Simulation summary

formula; space group; case; experimental value; method; remark; result
RbBaP; F-43m, #216; -; -; PBEsol; -; theoretical energy gap 0.9 eV
ZrTi3Se8; R-3m; -; -; HSE06+D3(BJ); -; bulk elastic modulus 44 GPa
MgAu2SnS4; I-42m, #121; -; -; MS1; doubtful: it includes the strain energy of another functional's geometry; ΔHf -0.4 eV per atom
Sn2Cd4Se3Te3; Cm, #8; -; -; CAM-B3LYP; -; theoretical energy gap 3.5 eV
Cs2UO2Cl4; C2/m, #12; -; -; HSE06; -; theoretical min. direct gap 4.232 eV
orthorhombic antiperovskite Ca3SiO; Pnma, #62; ε_biax = -0.5% in the (010) plane; unstrained Ca3SiO (Pnma): volume 20.98 Å³/atom (diffraction); PBEsol; -; average volume per atom 20 A^3/atom
Ba2HfMoO6; Fm-3m, #225; -; -; r²SCAN; doubtful: a missing or small moment may come from starting with too little spin, or none; N(E) within ~0.2 eV of EF 0.471 states/eV per atom
Ta5C3P2; R-3m, #166; ε_[0001] = +1.5%, uniaxial; -; HSE06; -; theoretical energy gap 0.0 eV
Ag3CuRu2; Amm2; -0.75% biaxial strain in the (001) plane; -; r²SCAN; -; "first-shell Ru bond distance (max.) 2.973 angstrom; lattice strain perpendicular to the (001) planes 0.731 %"
Cs6GaBAs4; C2, #5; -; -; PET-MAD-S 1.6+D3(BJ) (machine-learned potential); -; ΔHf -0.6 eV per atom
Nb7W6O30; P3, #143; -; -; BLYP; -; average volume per atom 14 A^3/atom
L1₂-ordered Pt3Ag; -; ε_[111] = +2.25%, uniaxial; unstrained Pt3Ag (Pm-3m): volume 14.83 Å³/atom (diffraction); PBEsol; -; average volume per atom 15 A^3/atom
MoAsF6; R-3, #148; -; -; PBEsol; -; "reflectance (589 nm) 12.82 %; n at 589 nm 2.031; extinction coefficient k at 589 nm 0.363; n at 193 nm 1.662; extinction coefficient k at 193 nm 0.438"
Ti5W3CN3; Imm2, #44; -; -; SevenNet-l3i5 (machine-learned potential); -; average volume per atom 12 A^3/atom
MnIr8; I4/mmm, #139; -; -; TM; -; net magnetic moment μ 0.2 μB/atom
BiVSe4; Pnna, #52; -; -; r²SCAN; -; net magnetic moment μ 0.1 μB/atom